First-principles data

Crystal  Space group  Case  Functional  Remark  Volume per atom [Å³ per atom]  experiment
rhombohedral Sc4Au3In  R-3m  pressure: 3 GPa  r2SCAN+D3(BJ)-ATM  -  19.3  -
orthorhombic TiMo  Cmme  -  MACE-MPA-0 (machine-learned potential)  -  16.2  -
ScAlN2  P-4m2  -  PET-MAD-S 1.6+D3(BJ) (machine-learned potential)  -  12.2  -
Ga4AlN2As3  R3m  -  PET-MAD-S 1.6 (machine-learned potential)  -  17.9  -
tetragonal Rb2PoI6  I4/m  -  optB86b-vdW  -  43.5  -
rhombohedral Sr3Sc4O9  R-3m  -  rigid-ion Morse (force field)  -  14.2  -
Cs2SeCl4Br2  I4/mmm  -  PET-OMat-S (machine-learned potential)  -  35.5  -
rhombohedral AlB3N3As  R3m  -  GFN1-xTB (tight binding)  -  9.1  -
cubic RuRh2In  Fm-3m  -  PBEsol  -  15.2  -
antiperovskite Sc3InN  -  -  r2SCAN+D3(BJ)  -  17.4  volume 17.60 Å³/atom (diffraction)
rhombohedral Ga3Al4P7  R3m  -  r²SCAN  -  20.4  -
orthorhombic InAl2As3  Imm2  -  LDA  -  24.1  -
triclinic MgZn4Te2Se3  P1  -  PET-OMat-S (machine-learned potential)  -  26.6  -
orthorhombic TaCoCuAl  Pmm2  -  PBEsol  -  13.4  -
rhombohedral BaLa2Ru  R3m  -  HSE06  -  39.5  -
rhombohedral YInS2  R3m  -  HSE06  -  25.9  -
trigonal HfTaSe2Te2  P-3m1  -  r2SCAN+rVV10  -  26.2  -
TiAg3Se4  P-43m  -  r²SCAN  -  29.9  -
MgZnGeSe2S2  C2  -  PBEsol  -  22.8  -
NiAs-type NbS  P63/mmc  -  r2SCAN+SOC  -  15.8  volume 15.42 Å³/atom (diffraction)
rhombohedral SrIrCuZn  R3m  -  HSE06  -  21.5  -
cubic FeGaGe  F-43m  -  r2SCAN-L  doubtful: a missing or small moment may come from starting with too little spin, or none  14.9  -
monoclinic ZnCdHg2SeS2Te  Pm  -  N12  -  26.9  -
Y3CoAl3Si2  P-62m  -  SG4  -  18.3  -